Computed values

When AgBaBiSe3 (P2_1/m) is calculated with HSE06, the cell volume per atom is 29.2 Å³/atom.
When strontium nitride hydride (Sr2NH) (R-3m) is calculated with r²SCANh, the cell volume per atom is 19.8 Å³/atom.
We ran r²SCAN+rVV10 on Ag2AlBSe4 (I-4) and found that its cell volume per atom is 21.6 Å³/atom.
When ordered CdSe0.75S0.25 (Pmn2_1) is calculated with r2SCAN, the cell volume per atom is 27.9 Å³/atom.
We ran r2SCAN on EuPaS4 (I41/amd) and found that its cell volume per atom is 23.4 Å³/atom.
We ran r²SCAN+rVV10 on antifluorite rubidium oxide (Fm-3m) and found that its cell volume per atom is 25.0 Å³/atom. In experiments on it, the volume is 25.52 Å³/atom (diffraction).
When CeSi4Th (I-4m2) is calculated with r2SCAN, the cell volume per atom is 20.4 Å³/atom.
When Ge3TeSe2 (P3m1) is calculated with r²SCAN+rVV10, the cell volume per atom is 24.3 Å³/atom.
When S2SeZr2 (C2/m) is calculated with PBEsol, the cell volume per atom is 20.6 Å³/atom.
We ran r2SCAN on Sb2O2Se (I4/mmm) and found that its cell volume per atom is 17.0 Å³/atom.
When LaMoO4 (P2_1/c) is calculated with r²SCANh, the cell volume per atom is 13.3 Å³/atom.
When LaRhSi (P2_13) is calculated with r²SCAN+rVV10, the cell volume per atom is 21.6 Å³/atom.
When Pr2C2Te (C2/c) is calculated with r2SCAN, the cell volume per atom is 23.1 Å³/atom.
We ran HSE06 on Ca2NdO6Ta (P2_1) and found that its cell volume per atom is 13.4 Å³/atom.
We ran r²SCAN+rVV10 on Ba8Bi4O3 (C2) and found that its cell volume per atom is 35.3 Å³/atom.
When Mg3V2O8 (Cmce) is calculated with r²SCAN0, the cell volume per atom is 10.8 Å³/atom.
When Mg2SnZr (P4/nmm) is calculated with r²SCAN+rVV10, the cell volume per atom is 21.9 Å³/atom.
We ran r2SCAN on MnPd2 (Pnma) and found that its cell volume per atom is 14.8 Å³/atom.
We ran r2SCAN on hexagonal Sc3In (P63/mmc) and found that its cell volume per atom is 23.1 Å³/atom. In experiments on it, the volume is 23.13 Å³/atom (diffraction).
When strontium chromate (SrCrO4) (P2_1/c) is calculated with r2SCAN, the cell volume per atom is 14.3 Å³/atom. Experiment gives it a volume of 14.26 Å³/atom (diffraction).
When CdCu2S3SeSi (Pmn2_1) is calculated with r2SCAN, the cell volume per atom is 19.9 Å³/atom.
When Mg2O3Zn (P-3m1) is calculated with r2SCAN, the cell volume per atom is 9.4 Å³/atom.
We ran r²SCAN+rVV10 on CdSb4Sn2Zn (I-4) and found that its cell volume per atom is 32.7 Å³/atom.
When C3Nb2Zr2 (C2/m) is calculated with r²SCAN+rVV10, the cell volume per atom is 13.7 Å³/atom.